With DFT-HSE06, we obtain for YGaN2 (P-4m2) (on the lattice of InGaN2) a theoretical E$_{g}$ of 1.84 eV.
With PET-MAD-S 1.6 (machine-learned potential), we obtain for the tantalum tungsten nitride Ta$_{2}$WN$_{3}$ (#187) a ΔH$_{f}$ of -0.93 eV atom⁻¹.
Calculations on the strontium chloride SrCl$_{2}$ (#58) with PET-OMAD-S (machine-learned potential) yield an incompressibility of 29 GPa. As measured, SrCl2 (fluorite, Fm-3m) has a bulk modulus of 33.5 GPa (single crystal, 300 K, adiabatic, Hill average from single-crystal elastic constants, ultrasonic pulse).
With PET-OMAD-S (machine-learned potential), we obtain for In2GaP3 (I-4m2) a ΔH$_{f}$ of -0.25 eV atom⁻¹.
Calculations on β-BaCu$_{2}$S$_{2}$ ((001) biaxial strain, ε = +3%) with DFT-PBEsol (remark: without LO-TO splitting) yield an ω$_{max}$(Γ) of 290 cm⁻¹.
With WC, we obtain for intermetallic Li$_{2}$AuIn (#216) a density of states within about 0.2 eV of the Fermi energy of 0.303 states/eV per atom and an average electron speed at the Fermi level of 10.63 10⁵ m/s.
Calculations on the niobium nitride NbN (#189) with DFT-PBE yield an atomic volume of 11.6 Å³/atom. In the lab, NbN (Fm-3m) shows a volume of 10.57 Å³/atom (diffraction).
With DFT-r2SCAN, we obtain for hexagonal close-packed La (pressurized to 8 GPa) a ρ$_{0}$ × λ (∥ c) of 5.707 10⁻¹⁶ Ω m².
With PET-OMAD-S (machine-learned potential), we obtain for B$_{2}$NAs (#115) an elastic stiffness constant C$_{44}$ of 167.9 GPa, a Poisson's ratio (Hill) of 0.233, a Vickers hardness (empirical model) of 19.21 GPa, a speed of sound (longitudinal, polycrystalline) of 8.701 km/s, a polycrystalline shear wave velocity of 5.136 km/s and a Debye temperature from elastic wave velocities of 799.5 K.
Calculations on HfSiC$_{2}$ (#160) ((0001) in-plane biaxial strain of +2.4%, no out-of-plane cell relaxation) with MACE-MPA-0 (machine-learned potential) yield a strain energy per atom of 13.43 meV per atom and a direction-averaged in-plane stress σ$_{ip}$ (positive for tension) of 6.135 GPa.
Calculations on LiF (Fm-3m) with DFT-PBEsol yield a unit cell dimension a of 4.006 Å, a D$_{calc}$ of 2.679 g cm⁻³, an average nearest-neighbour interatomic distance of 2.003 Å, a minimum distance from Li to its nearest neighbors of 2.003 Å and a largest Li–ligand distance in the first coordination shell of 2.003 Å. When it is measured, a = 4.01 Å and the density is 2.6 g/cm³ (single crystal, 293 K).
With Stillinger-Weber (force field), we obtain for Hg4Te3S (P-43m) an atomic volume of 31.3 Å³/atom.
Calculations on CsCl-type LaCd (Pm-3m) (at 2 GPa) with DFT (LDA) yield an incompressibility of 64 GPa.
Calculations on B2 YMg with DFT-PBEsol yield a ρ(300 K) of 47.3 μΩ·cm.
With GW (G0W0 from PBE), we obtain for NiSi$_{3}$P$_{4}$ (#121) ((001) biaxial strain, ε = +2%) a theoretical min. direct gap of 0.716 eV.
With DFT-PBEsol, we obtain for B2 AuZn (Pm-3m) (+1.6% biaxial strain in the (001) plane, other dimensions held) an average nearest-neighbour interatomic distance of 2.738 Å, a minimum distance from Zn to its nearest neighbors of 2.738 Å and a largest Zn–ligand distance in the first coordination shell of 2.738 Å.
With PET-OMAD-S (machine-learned potential), we obtain for L12 ScGa3 (Pm-3m) (-2.25% biaxial strain in the (111) plane) a lowest ω$_{opt}$(Γ) (< 0 if imaginary) of 127.1 cm⁻¹.
Calculations on rock-salt SrSe (#225) (shear strain of +6.75% between the [001] and [110] directions) with PBEsol on HSE06 bands with spin–orbit coupling yield an electron mobility (directional average, 300 K) of 53.86 cm²/(V s) and a hole mobility μ$_{h}$ at 300 K (averaged over directions) of 36.03 cm²/(V s).
Calculations on TiP-type ZrAs (P63/mmc) (at 8 GPa) with DFT-PBEsol yield a density of states within about 0.2 eV of the Fermi energy of 0.273 states/eV per atom.
With DFT-PBEsol, we obtain for BN (#216) ((111) biaxial strain, ε = +2%) a harmonic average of the effective mass of holes over crystal directions of 0.563 m₀, a G$_{Hill}$ of 362.2 GPa, a Hill-averaged Young's modulus of 799.2 GPa, a strain energy per atom of 14.62 meV per atom and a direction-averaged in-plane stress σ$_{ip}$ (positive for tension) of 19.35 GPa. Experiment gives unstrained BN (cubic (c-BN), F-43m) a shear modulus of 405 GPa. Experiment gives unstrained BN (cubic, F-43m) a Young's modulus of 900 GPa (polycrystal, 298 K, binderless sintered, grain size 2-12 um).
With Tersoff (force field), we obtain for ordered Ge$_{0.75}$Si$_{0.25}$ (#115) ((001) biaxial strain, ε = +1.5%) a strain energy per atom of 4.603 meV per atom and a direction-averaged in-plane stress σ$_{ip}$ (positive for tension) of 2.203 GPa.
With SevenNet-l3i5 (machine-learned potential), we obtain for the titanium molybdenum aluminum carbide TiMo$_{3}$Al$_{2}$C$_{2}$ (#156) (remark: without LO-TO splitting) an ω$_{max}$(Γ) of 623 cm⁻¹.
Calculations on TiCuAl2 (P3m1) with PET-MAD-S 1.6 (machine-learned potential) yield an elastic stiffness constant C$_{44}$ of 46.49 GPa, a Poisson's ratio (Hill) of 0.331, a speed of sound (longitudinal, polycrystalline) of 5.610 km/s, a polycrystalline shear wave velocity of 2.820 km/s and a Debye temperature from elastic wave velocities of 381.3 K.
With DFT-HSE06, we obtain for the nickel telluride NiTe (#194) (lattice parameters set to PdTe values) a total magnetic moment per atom of 0.88 μ_B/atom.